Simulation summary

| crystal | symmetry | functional | remark | volume [Å³/atom] | observed |
|---|---|---|---|---|---|
| Ba4Mg3Cd | Im-3m | r2SCAN | - | 41 | - |
| Cd3Zn2S2Te3 | R3m, rhombohedral | Stillinger-Weber (force field) | - | 28 | - |
| rutile (TiO2) | - | Buckingham (force field) | - | 10 | volume 10.41 Å³/atom (diffraction) |
| Ti-Cu-Ag-Al compound TiCu3AgAl | Amm2, orthorhombic | PBEsol | - | 14 | - |
| Fe2Ir2Mn2AlGa | P-4m2, tetragonal | LDA | doubtful | 12 | - |
| Mg-Ag-Zn compound Mg3Ag3Zn2 | Immm, orthorhombic | PET-OMat-S (machine-learned potential) | - | 18 | - |
| W-Mo-Ru-Ir compound W2Mo4RuIr | Pmmm, orthorhombic | vdW-DF3-opt1 | - | 15 | - |
| ordered PbTe0.875Se0.125 | Fmm2, orthorhombic | PBEsol | - | 33 | - |
| SnGe2SiSe4S4 | P2, monoclinic | r2SCAN | - | 27 | - |
| Ba-Cu-Sn compound BaCuSn | P4/nmm, tetragonal | PBEsol | - | 28 | - |
| Ta6MoW4Co | Imm2 | PBEsol | - | 16 | - |
| potassium indium bromide (K3InBr4) | I4/mmm, tetragonal | PET-OMAD-S (machine-learned potential) | - | 35 | - |
| ordered In0.5Ga0.5P | R-3m, rhombohedral | MACE-MPA-0 (machine-learned potential) | - | 23 | - |
| Cs2MgBr4 | I4/mmm | PET-MAD-S 1.6 (machine-learned potential) | - | 37 | - |
| Pd2AgSb | Fm-3m | PBEsol | - | 17 | - |
| cadmium lead sulfide (CdPbS2) | C2/m, monoclinic | SCAN+rVV10 | - | 23 | - |